C20H24N4O10 (P-1): theory against experiment

Volume. Calculations give 9.188 Å³/atom with PET-MAD-S 1.6+D3(BJ) (machine-learned potential) and 9.266 Å³/atom with HSE06+D3. In the lab it is 9.40 Å³/atom (90 K, diffraction).